Computed values

HSEsol run on YSc6InN8 (space group C2/m) finished: theoretical minimum vertical band gap = 1.332 eV
RPBE run on hexagonal ordered ScGa0.5Al0.5O3 (space group P-6m2, hexagonal), under an applied pressure of 12 GPa finished: CBM effective mass = 0.62 mₑ
PBE run on tetragonal Ge2LaPd2 (space group I4/mmm, tetragonal), under an applied pressure of 2 GPa finished: a = 4.380 Å, cell parameter along the c axis = 10.14 Å, calculated density = 8.480 g/cm3, avg. NN distance rNN = 2.686 Å, minimum distance from La to its nearest neighbors = 3.341 Å, d_max from La to its first coordination shell = 3.351 Å [measured: Ge2LaPd2 (CeAl2Ga2 type, I4/mmm) at ambient pressure: a = 4.338, c = 10.063 Å]
rev-vdW-DF2 run on 1T-tantalum(IV) selenide (space group P-3m1, trigonal), (0001) biaxial strain, ε∥ = -2.25%, ε⊥ = 0 finished: electronic DOS in a window of about ±0.2 eV centered on the Fermi energy = 0.478 states/eV per atom, avg. Fermi velocity vF = 5.821 10⁵ m/s, strain energy per atom = 11.29 meV per atom, mean in-plane normal stress in the tension-positive convention = -3.873 GPa
r2SCAN run on monoclinic ordered Zr0.5Ti0.5PdSi2 (space group Pm, monoclinic), (100) biaxial strain, ε = -2% finished: electronic DOS in a window of about ±0.2 eV centered on the Fermi energy = 0.281 states/eV per atom, strain energy per atom = 6.810 meV per atom, mean in-plane normal stress in the tension-positive convention = -3.492 GPa
GLLB-SC run on B3 aluminium phosphide, (111) biaxial strain, ε = +0.8% finished: CBM effective mass = 0.35 mₑ
PBE run on hexagonal manganese(II) telluride (MnTe) (space group P63/mmc, hexagonal) finished: N(EF) = 1.029 states/eV per atom, avg. Fermi velocity vF = 2.808 10⁵ m/s, spin polarisation near the Fermi level = -33.11 %, largest on-site spin moment = 2.051 μB [measured: MnTe (NiAs type, P63/mmc): ordered moment 5 μB (for Mn)]
PBEsol run on MoZrS4, sheet finished: formation enthalpy = -1.0 eV per atom
MACE-MPA-0 (machine-learned potential) run on WSn3STe7 (space group Pm) (remark: doubtful: it includes the strain energy of another functional's geometry) finished: formation enthalpy = -0.1 eV per atom
r2SCAN run on ZrO2 (space group Pca21), +2% biaxial strain in the (001) plane finished: hole effective mass (harmonic mean over directions) = 1.974 mₑ, mean in-plane normal stress in the tension-positive convention = 7.640 GPa
BLYP run on NbW3Si4 (space group Pmm2) finished: electronic DOS in a window of about ±0.2 eV centered on the Fermi energy = 0.419 states/eV per atom
SevenNet-l3i5 (machine-learned potential) run on hexagonal scandium mononitride (ScN) (space group P63mc, hexagonal), at the lattice parameters of InN finished: C44 = 49.60 GPa, Poisson's ratio (Voigt–Reuss–Hill average) = 0.299, aggregate compressional wave velocity VP = 7.115 km/s, polycrystalline shear wave velocity = 3.812 km/s, Debye temperature from elastic constants = 501.8 K [measured: unstrained ScN (Fm-3m): Debye temperature 721 K]
MACE-MPA-0 (machine-learned potential) run on monoclinic lanthanum lutetium oxide (LaLuO3) (space group P21/m, monoclinic) finished: frequency of the lowest Γ-point optical mode (negative values denote imaginary frequencies) = 72.75 cm^-1
GFN1-xTB (tight binding) run on HfSi5N8 (space group Pm), +1.2% biaxial strain in the (001) plane finished: hole effective mass (harmonic mean over directions) = 2.333 mₑ, strain energy per atom = 2.849 meV per atom, mean in-plane normal stress in the tension-positive convention = 3.125 GPa
HSE06@PBE run on monoclinic ordered Hf0.5Zr0.5SnSe4 (space group C2, monoclinic), (010) biaxial strain, ε = -2% (remark: doubtful: the step to a band edge, which was taken from another method's bands, may not hold here) finished: theoretical E_gap = 1.6 eV
PBEsol run on orthorhombic O8TaTi2V (space group Cmm2, orthorhombic) finished: volume per atom = 11 Å³/atom
PBEsol run on trigonal ordered MgS0.5Se0.5 (space group P3m1, trigonal) finished: compression modulus = 53 GPa
PET-OMat-S (machine-learned potential) run on hexagonal FeNiSn2 (space group P6/mmm, hexagonal), under an applied pressure of 3 GPa finished: volume per atom = 17 Å³/atom
PBEsol run on tetragonal NaNbO2S (space group P4/mmm, tetragonal), under an applied pressure of 5 GPa finished: volume strain εV = -3.327 %
PBEsol run on monoclinic Al2InN6Sc3 (space group Cm, monoclinic), (001) biaxial strain, ε = +0.75% (remark: doubtful) finished: static dielectric constant κ = 40
LDA run on trigonal ordered Sc0.5In0.5N (space group P3m1, trigonal), (0001) biaxial strain, ε = +3.6% (remark: doubtful: it relaxed to a cell whose proportions differ from the given one's by over 8%) finished: volume per atom = 13 Å³/atom
r2SCAN run on trigonal ordered Si0.5Ge0.25Sn0.25 (space group P3m1, trigonal), (0001) biaxial strain, ε = -1.5% finished: perpendicular strain ε⊥ along the (0001) normal = 0.944 %
PBEsol run on trigonal AsGa2InSb2 (space group P3m1, trigonal), shear strain of +0.75% between the [0001] and [1-100] directions finished: avg. NN distance rNN = 2.617 Å, minimum distance from As to its nearest neighbors = 2.585 Å, d_max from As to its first coordination shell = 2.624 Å
r2SCAN run on monoclinic ordered Si0.5Ge0.125Sn0.375 (space group Cm, monoclinic) finished: minimum distance from Si to its nearest neighbors = 2.416 Å, d_max from Si to its first coordination shell = 2.598 Å
PBE+D4 run on zinc-blende cadmium(II) selenide (space group F-43m, cubic), (111) biaxial strain, ε = +0.75% (remark: without LO-TO splitting) finished: highest phonon wavenumber at q = 0 (without LO–TO splitting) = 167 cm^-1 [measured: unstrained CdSe (zincblende, F-43m): zone-centre TO phonon 169 cm⁻¹ (300 K)]
PBEsol run on monoclinic ordered In0.5Ga0.25Al0.25Sb0.25As0.75 (space group Cm, monoclinic) finished: minimum distance from Al to its nearest neighbors = 2.464 Å, d_max from Al to its first coordination shell = 2.551 Å
revPBE run on trigonal CFe6Sn2Ti3 (space group P-3m1, trigonal) finished: electronic DOS in a window of about ±0.4 eV centered on the Fermi energy = 0.589 states/eV per atom
PBEsol run on B2Mo5Si (T2) finished: volume per atom = 12 Å³/atom [measured: volume 12.47 Å³/atom (diffraction)]
WC run on monoclinic Al6TaTi (space group C2/m, monoclinic) finished: electronic DOS in a window of about ±0.2 eV centered on the Fermi energy = 0.312 states/eV per atom
PBE+U run on monoclinic CaFe2O12Si4 (space group C2, monoclinic) finished: a = 9.774 Å, cell parameter along the b axis = 8.930 Å, cell parameter along the c axis = 5.346 Å, ∠(a, c) of the conventional cell = 107.4 degrees
rev-vdW-DF2 run on tetragonal Cl2Co2Se5Sr3 (space group I4/mmm, tetragonal) finished: formation enthalpy = -1.3 eV per atom
SevenNet-0 (machine-learned potential) run on trigonal AlO3Y (space group P3m1, trigonal) finished: C44 = 30.29 GPa, Poisson's ratio (Voigt–Reuss–Hill average) = 0.258, aggregate compressional wave velocity VP = 4.990 km/s, polycrystalline shear wave velocity = 2.850 km/s, Debye temperature from elastic constants = 402.6 K [measured: AlO3Y (perovskite structure, Pnma): longitudinal speed of sound 8.12 km/s (polycrystal), transverse speed of sound 4.57 km/s (polycrystal)]